DFT results

Formula  Space group  System  Functional  Result  expt.
Ba2MnGe2O8  P4bm  -  PBE+U  volume 16.1 Å³ per atom  -
Pd$_3$Ni$_5$  Pm, no. 6  under biaxial strain of -2.4% in the (001) plane  SevenNet-0 (machine-learned potential)  volume 12.7 Å³ per atom  -
ScCu$_3$Se$_3$  R$\bar{3}$, no. 148  under biaxial strain of +1.5% in the (0001) plane  PET-OMAD-S (machine-learned potential)  volume 18.2 Å³ per atom  -
YScIn2N4  P2/m  +0.5% uniaxial strain along [100]  PBEsol  volume 12.6 Å³ per atom  -
ST12 germanium  -  -  MACE-MPA-0 (machine-learned potential)  volume 22.0 Å³ per atom  volume 20.45 Å³/atom (diffraction)
barium sulfide (BaS)  P6$_3$/mmc, no. 194  starting model isostructural with NiAs  LDA  lowest optical phonon at the zone centre (negative if imaginary) 53.60 cm⁻¹; mean electronic relative permittivity 5.166; long-wavelength refractive index (mean over directions) 2.273; birefringence (extraordinary less ordinary index) 0.033  BaS (Fm-3m): refractive index 2.155 (at 589 nm); BaS (rock-salt, Fm-3m): electronic permittivity 4.64
Mg2HgSTe2  P3m1  -  PBEsol  hole mass (harmonic mean over directions) 0.187 m_e  -
manganese ditelluride (MnTe$_2$)  Pa$\bar{3}$, no. 205  under biaxial strain of +3% in the (110) plane  revPBE  density of states within about 0.4 eV of the Fermi level 0.605 states/eV per atom; spin polarisation near the Fermi level -1.65 %; largest spin moment on one atom 3.626 μB  unstrained MnTe2 (pyrite, Pa-3): ordered moment 5 μB (for Mn)